DFT results

compound & symmetry & system & theory & remark & volume [Å³ per atom] & experiment \\
\hline
lanthanum orthoniobate & I4$_{1}$/amd & - & OFR2 & - & 16.2 & LaNbO4 (C2/c): volume = 13.85 Å³/atom (diffraction) \\
Al1 Cu1 V1 & P4/nmm & - & r2SCAN+SOC & - & 13.2 & - \\
As4 Hg2 Si1 Sn1 & I$\bar{4}$ & -1% biaxial strain in the (001) plane & PET-MAD-S 1.6 (machine-learned potential) & - & 26.1 & - \\
Ag2O & Cmcm & - & r2SCAN+D4 & - & 15.5 & Ag2O (Pn-3m): volume = 17.50 Å³/atom (diffraction) \\
Cr3 Ga2 Mn1 & P4mm & - & HSE03 & - & 12.0 & - \\
Cd2HgS2Te & Imm2 & +3% biaxial strain in the (010) plane & PET-OMat-S (machine-learned potential) & - & 30.5 & - \\
Al4 Hf1 Pt5 & P4/mmm & - & GGA-PBEsol & - & 15.0 & - \\
PbCdSn2Se4 & C2/m & - & r²SCAN & - & 27.0 & - \\
rutile magnesium difluoride & P4$_{2}$/mnm & - & PBEsol+D3(BJ) & - & 11.0 & volume = 10.73 Å³/atom (diffraction) \\
Ba2 Cd1 O6 W1 & I4/m & at 4 GPa & DFT-LDA & - & 13.7 & - \\
Ag8 Ga1 & I4/mmm & - & GGA-PBEsol & - & 16.5 & - \\
hafnium(IV) sulfide & R$\bar{3}$m & - & DFT-LDA & - & 21.4 & - \\
germanous oxide & P4/nmm & - & DFT-LDA & - & 13.2 & - \\
Ag2 As1 Ni3 & R$\bar{3}$m & - & r²SCAN & - & 13.5 & - \\
As1 Cd4 Cs1 P2 & P4/mmm & - & r²SCAN & - & 27.0 & - \\
Si7 Sn1 & I$\bar{4}$2m & -3% biaxial strain in the (001) plane & r²SCAN & - & 20.8 & - \\
C3 Ta2 Ti4 & P3m1 & - & SevenNet-0 (machine-learned potential) & - & 13.4 & - \\
In3Al4P4As3 & R3m & at 4 GPa & optB88-vdW & - & 23.0 & - \\
Sc2HfCdC & P4/mmm & - & r²SCAN & - & 18.5 & - \\
Ag2HgSe4 & I41/a & - & rMS-RPBEl & - & 25.3 & - \\
C11b Cr2Al & I4/mmm & +0.8% biaxial strain in the (110) plane & MS2 & - & 12.4 & - \\
Na2 O2 Zn1 & I4/mmm & - & HSE & - & 14.6 & - \\
C2 Ge1 Si1 & P$\bar{4}$m2 & at 2.5 GPa & GGA-PBEsol & - & 10.9 & - \\
Hf2 Mo1 Pt1 & P4/mmm & - & PET-MAD-S 1.6 (machine-learned potential) & - & 18.1 & - \\
In1 V2 & I4/mmm & -1% biaxial strain in the (001) plane & N12 & - & 15.6 & - \\
Ag2Hg2P2Se5S3 & P1 & - & DFT-LDA & - & 22.3 & - \\
Br8 Ca1 Ra2 Sr1 & C2/m & +3% uniaxial strain along [010] & GGA-PBEsol & - & 35.1 & - \\
Rb2Ca2H4ClF & I4/mmm & - & rVV10 & - & 20.1 & - \\
iridium triantimonide & Im$\bar{3}$ & -2.4% biaxial strain in the (111) plane & SOGGA & - & 24.0 & unstrained IrSb3 (Im-3): volume = 24.76 Å³/atom (diffraction) \\
MnIn & Pm-3m & - & HISS & not the ground state & 21.3 & - \\
Al2 Co2 Si1 & P$\bar{3}$m1 & +1% uniaxial strain along [0001] & HISS & - & 12.3 & - \\
zinc tin diarsenide & R3m & - & r²SCAN & - & 25.3 & ZnSnAs2 (I-42d): volume = 25.04 Å³/atom (diffraction) \\